DFT results

When lithium hafnium zirconium antimonide (Li2HfZrSb2) [P-4m2] is calculated with r²SCAN+rVV10, the computed band gap is 0.0 eV.
We ran r2SCAN meta-GGA on BaAg2GeS4 [I-42m] and found that its computed band gap is 1.0 eV. Experimentally, it has a band gap of 2.02 eV (powder, UV-Vis-NIR diffuse reflectance).
We ran HSE06 hybrid DFT on Rb4GeO4 [C2/c] and found that its computed band gap is 4.1 eV.
We ran r2SCAN meta-GGA on TlCuSb2Se4 [R3m] and found that its computed band gap is 0.4 eV.
When thallium zinc selenide (Tl2Zn3Se4) [Amm2] is calculated with r²SCAN+rVV10, the computed band gap is 0.9 eV.
When lithium calcium oxide (Li2Ca4O5) [P-3m1] is calculated with an optimally tuned hybrid, the computed band gap is 6.7 eV.
We ran HSE06 hybrid DFT on Mg2SeS [P4/mmm] and found that its computed band gap is 3.1 eV.
When La2NiIr intermetallic [Fm-3m] is calculated with r2SCAN meta-GGA, the computed band gap is 0.0 eV.
We ran HSE06 hybrid DFT on osmium beryllium hydride (OsBe2H6) [Fm-3m] and found that its computed band gap is 3.4 eV.
We ran r2SCAN meta-GGA on scandium tantalum nickel phosphide (ScTaNi2P2) [Pmn2_1] and found that its computed band gap is 0.0 eV.
We ran HSE06 hybrid DFT on Ho2CF2 [P-3m1] (remark: 4f levels left out) and found that its computed band gap is 2.0 eV.
When LiGaGeO4 [P4_122] is calculated with HSE06 hybrid DFT, the computed band gap is 4.8 eV.
When Mg3TeO6 [R3] is calculated with HSE06 hybrid DFT, the computed band gap is 5.0 eV.
When KBrCl2 [Pnma] is calculated with DD-r²SCANH with spin-orbit coupling, the computed band gap is 5.0 eV.
When PbGe3O6 [P-3] is calculated with HSE06+D3, the computed band gap is 3.1 eV.
We ran r2SCAN meta-GGA on zinc-blende beryllium sulfide [F-43m] and found that its computed band gap is 3.6 eV. When it is measured, the band gap is 5.5 eV.